First-principles data

When Ta2NbIr3Al3 (Amm2) is calculated with DFT-LDA (remark: doubtful: it includes the strain energy of another functional's geometry), the energy of formation is -0.67 eV per atom.

We ran rev-vdW-DF2 on MnPtSe4 (C2/m) and found that its energy of formation is -0.39 eV per atom.

We ran r²SCAN+rVV10 on C3H6N8O (#14) (at 2 GPa) and found that its volume is 8.5 Å³ per atom. As measured, C3H6N8O (P21/c) at ambient pressure has a volume of 9.62 Å³/atom (116 K, diffraction).

We ran r2SCAN meta-GGA on W3N (#182) (at 6 GPa) and found that its volume is 13.1 Å³ per atom.

We ran GGA-PBEsol on ScAlO3 (#148) and found that its elastic Debye temperature is 771.4 K.

We ran CHGNet 0.3.0 (machine-learned potential) on Ruddlesden-Popper Sr2TiO4 (I4/mmm) and found that its volume is 14.0 Å³ per atom. Experiment gives it a volume of 13.58 Å³/atom (diffraction).

When Sc2CoAlO6 (#146) is calculated with GGA-PBEsol, the volume is 9.7 Å³ per atom.

We ran GGA-PBEsol on Ga5P2AsSb2 (#160) and found that its energy of formation is -0.20 eV per atom.

When V2SSe3 (#25) is calculated with r²SCAN+D3(BJ), the largest spin moment on one atom is 1.135 μB.

We ran PBEsol+U on Ag2TiF6 (P-31m) and found that its volume is 14.3 Å³ per atom.

We ran GGA-PBEsol on PdNi2InSb (#156) ((0001) biaxial strain, ε = +3%) and found that its volume is 16.8 Å³ per atom.

When CaNiAl4Ge2 (R-3m) is calculated with PET-OMat-S (machine-learned potential), the volume is 19.3 Å³ per atom.

When Ta4Au (#69) ((001) biaxial strain, ε = -0.8%) is calculated with r2SCAN meta-GGA, the volume is 17.8 Å³ per atom.

We ran PBE0@PBE on In2GaAlO6 (#8) ((010) biaxial strain, ε = -0.5%) and found that its calculated band gap is 4.13 eV.

When RhPd2Pt2 (#12) is calculated with MACE-MPA-0 (machine-learned potential), the bulk modulus is 210 GPa.

We ran vdW-DF3-opt1 on Al3BiTe2 (#139) and found that its volume is 25.1 Å³ per atom.